Computed values

Calculations on NaCdP (No. 216) with r2SCAN+D3(BJ) yield a cell volume per atom of 21.1 Å3/atom.
With TM, we obtain for B8 MgTe a cell volume per atom of 25.6 Å3/atom. Measurements on MgTe (P63mc) find a volume of 33.00 Å³/atom (diffraction).
Calculations on Li3AsSe3S (Cm) with PET-MAD-S 1.6 (machine-learned potential) yield a cell volume per atom of 23.0 Å3/atom.
With HSE06 hybrid DFT, we obtain for In2SiSTe2 (No. 156) a cell volume per atom of 26.9 Å3/atom.
Calculations on Sr3P2 (No. 164) with DFT-LDA yield a cell volume per atom of 28.8 Å3/atom.
With LAK, we obtain for Ga6NP4As (No. 156) (remark: doubtful: the cell isn't fully relaxed) a cell volume per atom of 19.9 Å3/atom.
Calculations on α-Bi2Te3 (uniaxial strain ε = +3% along [11-20]) with rev-vdW-DF2 yield a cell volume per atom of 36.3 Å3/atom. Measurements on unstrained Bi2Te3 (R-3m) find a volume of 33.87 Å³/atom (diffraction).
With AM05, we obtain for SiTiN2O (No. 107) a cell volume per atom of 12.3 Å3/atom.
Calculations on AuAg2 (No. 71) with TM yield a cell volume per atom of 16.9 Å3/atom.
With GGA-PBEsol, we obtain for GaB2P3 (No. 156) ((0001)-plane biaxial strain: +0.8%) a cell volume per atom of 14.3 Å3/atom.
With PET-MAD-S 1.6 (machine-learned potential), we obtain for Zn2SnSiSbP3 (No. 1) a cell volume per atom of 22.6 Å3/atom.
Calculations on La2GeMoO8 (No. 82) with HSE06 hybrid DFT yield a cell volume per atom of 13.6 Å3/atom.
Calculations on Mg2LaHgP3 (P63/mmc) with CHGNet 0.3.0 (machine-learned potential) yield a cell volume per atom of 24.1 Å3/atom.
Calculations on HgSn2ZnTe4 (C2/m) with PET-OMat-S (machine-learned potential) yield a cell volume per atom of 29.5 Å3/atom.
Calculations on Mg2CoZn3 (No. 166) with HSE06 hybrid DFT yield a cell volume per atom of 15.2 Å3/atom.
Calculations on Ga3BN3P (No. 156) with HISS yield a cell volume per atom of 11.4 Å3/atom.
With MACE-MPA-0 (machine-learned potential), we obtain for La3O4Br (P4/mmm) a cell volume per atom of 20.3 Å3/atom.
With GGA-PBEsol, we obtain for SrMg2AsP (P3m1) (1 + 1 superlattice) a cell volume per atom of 23.7 Å3/atom.
With HSE06 hybrid DFT, we obtain for Cs2InBiCl6 (Fm-3m) a cell volume per atom of 37.4 Å3/atom.
Calculations on Pb2CdS3 (No. 71) ((001)-plane biaxial strain: +3%) with r2SCAN meta-GGA yield a cell volume per atom of 25.5 Å3/atom.
Calculations on Pd2LiCd5 (Cmmm) with r2SCAN meta-GGA yield a cell volume per atom of 17.8 Å3/atom.
With PET-OMat-S (machine-learned potential), we obtain for chalcopyrite AgInSe2 (No. 122) a cell volume per atom of 29.0 Å3/atom. In the lab, AgInSe2 (I-42d) shows a volume of 27.27 Å³/atom (diffraction).
Calculations on Sc2Nb2SnGe (No. 74) with PET-OMAD-S (machine-learned potential) yield a cell volume per atom of 19.8 Å3/atom.
With r2SCAN meta-GGA, we obtain for CsMgAgTe2 (No. 119) a cell volume per atom of 34.0 Å3/atom.